1. Cr2HfN (Cmmm): mBEEF computed energy band gap 0.00 eV
2. Br3CoK (P63/mmc), magnetic ordering: ferromagnetic: LDA total magnetic moment per atom 0.60 μB per atom
3. AuHg2InS4 (Cm): PBEsol reflectance at 589 nm 28.21 %, n at 589 nm 3.095, imaginary part of the refractive index at 589 nm 0.690, n at 193 nm 2.093, imaginary part of the refractive index at 193 nm 1.749
4. Ga2MoTi3 (Cmmm): PBEsol density of states N(E) averaged over approximately EF ± 0.2 eV 0.429 states/eV per atom, GH 69.57 GPa, E_VRH 180.9 GPa, ν (Hill average) 0.300, longitudinal sound velocity vl (polycrystalline) 5.949 km/s, transverse elastic wave velocity in the polycrystal 3.179 km/s
5. BrCoTe (P21/m), at the lattice parameters of CoTeI: SCAN computed minimum direct band gap 1.035 eV
6. GeMn3 (Pm-3m): PBEsol lattice constant a 3.593 angstrom, volumetric mass density 8.500 g/cm³, average nearest-neighbor distance 2.541 angstrom, minimum first-shell coordination distance d_min of Ge 2.541 angstrom, longest Ge–X distance (X = first-shell neighbor) 2.541 angstrom
7. 1T-platinum ditelluride, under biaxial strain of +1% in the (0001) plane: r2SCAN mean atomic volume 26.0 Å³/atom [measured: unstrained PtTe2 (P-3m1): volume 24.43 Å³/atom (diffraction)]
8. Pb3Ge5Se2Te6 (Cm), -1% uniaxial strain along [100]: r2SCAN electron effective mass 0.43 m0
9. vanadium(II) selenide (Cmcm), uniaxial strain ∥ [010]: +3%: PBEsol maximum atom-resolved spin moment 2.026 Bohr magnetons, E_strained − E_unstrained 2.258 meV per atom, uniaxial stress (tension positive) 1.481 GPa
10. yttrium triiodide, 2D sheet, at the lattice parameters of NpI3: HISS computed minimum direct band gap 3.296 eV
11. C4H8N3O4As (P1): r2SCAN+D3(BJ) (remark: doubtful) electron effective mass 4.88 m0
12. Ba2BrSb (R-3m): SevenNet-l3i5 (machine-learned potential) K0 28 GPa
13. CaMgZnSi2 (I-4m2): HISS computed energy band gap 0.00 eV
14. ordered Mo0.75W0.25Se2 (Pm): mBEEF (remark: doubtful: it includes the strain energy of another functional's geometry) E − E(R3m ordering) 0.834 meV per atom
15. C10H16N4O4 (P21/c), at 3 gigapascals: HSE06+D3(BJ) computed energy band gap 4.72 eV
16. SbAl2NAs2 (Imm2): r2SCAN mean atomic volume 20.4 Å³/atom